First-principles data

Ce2PtIn8 [P4/mmm] was studied in PBE, where its atomic volume equals 25.1 Å³ per atom.
Within r2SCAN+rVV10, Li2SrGeTe4 [I-42m] is found to have an atomic volume of 30.1 Å³ per atom.
RbCrCl3 [P4/mbm] was studied in r2SCAN+U, where its atomic volume equals 25.5 Å³ per atom.
Within r2SCAN+rVV10, AsTeCl [P63mc] is found to have an atomic volume of 26.8 Å³ per atom.
Within PBE, LaCuZnAs2 [P3m1] is found to have an atomic volume of 21.5 Å³ per atom.
Within r2SCAN, Li2NiRhO4 [P2/m] is found to have an atomic volume of 8.9 Å³ per atom.
Gd3CuO6 [P-1] was studied in r2SCAN, where its atomic volume equals 13.4 Å³ per atom.
Within r2SCAN+rVV10, SmTaO4 [Cmc21] is found to have an atomic volume of 13.0 Å³ per atom.
Within r2SCAN, BaSb2O4 [P-1] is found to have an atomic volume of 18.5 Å³ per atom.
Within r2SCAN+U, Ni2MoO6 [P-31m] is found to have an atomic volume of 9.7 Å³ per atom.
Within r2SCAN, Ca3BN3 [Cmcm] is found to have an atomic volume of 13.4 Å³ per atom. In the lab, Ca3BN3 (P4/mmm) shows a volume of 14.78 Å³/atom (diffraction).
Within r2SCAN+rVV10, RaAg2HgSb2 [P21/m] is found to have an atomic volume of 28.2 Å³ per atom.
Ni3In7 [Im-3m] was studied in r2SCAN, where its atomic volume equals 19.4 Å³ per atom.
Sr2SbI [Fd-3m] was studied in r2SCAN+rVV10, where its atomic volume equals 39.3 Å³ per atom.
CsBa2Tl [Fm-3m] was studied in r2SCAN, where its atomic volume equals 44.0 Å³ per atom.
epsilon-FeSi-type NiSi was studied in PBE, where its atomic volume equals 11.5 Å³ per atom. In experiments on NiSi (Pnma), the volume is 12.10 Å³/atom (diffraction).
BaGd2O4 [Fd-3m] was studied in r2SCAN, where its atomic volume equals 18.3 Å³ per atom.
Cs3CdCl5 [I4/mcm] was studied in PBE, where its atomic volume equals 38.5 Å³ per atom.
Pd2CoGa [I4/mmm] was studied in r2SCAN, where its atomic volume equals 13.8 Å³ per atom.
Within r2SCAN, FeAsSe [P2/m] is found to have an atomic volume of 16.2 Å³ per atom.
Within r2SCAN, IrSi3As3 [Cm] is found to have an atomic volume of 18.5 Å³ per atom.
Within r2SCAN, D022 VAl3 is found to have an atomic volume of 14.4 Å³ per atom.
AgZn2BS4 [I-4] was studied in r2SCANh, where its atomic volume equals 18.0 Å³ per atom.
Within r2SCAN+rVV10, Li2EuBe2Ge2 [P63/mmc] is found to have an atomic volume of 16.5 Å³ per atom.
Within vdW-DF-cx, TiAs2Se5 [C2] is found to have an atomic volume of 23.5 Å³ per atom.
Rb3SBr [R3c] was studied in r2SCAN, where its atomic volume equals 46.1 Å³ per atom.
Within r2SCAN, NaLiBe2N2 [Aea2] is found to have an atomic volume of 10.8 Å³ per atom.
Within r2SCAN+U, SrLaCoFeO6 [R-3] is found to have an atomic volume of 11.4 Å³ per atom.
WRe2OsN [P63mc] was studied in r2SCAN, where its atomic volume equals 12.8 Å³ per atom.
CsAg2Te2 [I4/mmm] was studied in r2SCAN+rVV10, where its atomic volume equals 31.6 Å³ per atom.
CuSiB6 [Pbca] was studied in HSEsol, where its atomic volume equals 8.7 Å³ per atom.
Within r2SCAN, LaNi4Zn [Cmmm] is found to have an atomic volume of 14.5 Å³ per atom.